DFT results

In the lab, unstrained Si (Fd-3m) shows a volume of 20.02 Å³/atom (diffraction). With r²SCAN, we obtain for hexagonal diamond Si in P63/mmc (-0.75% biaxial strain in the (0001) plane) a volume of 19.9 Å³/atom. Calculations on Sc₃InGa₂N₆ in P3m1, trigonal ((0001) plane strained biaxially by -2.4%) with r2SCANh yield a calculated smallest direct gap of 2.492 eV.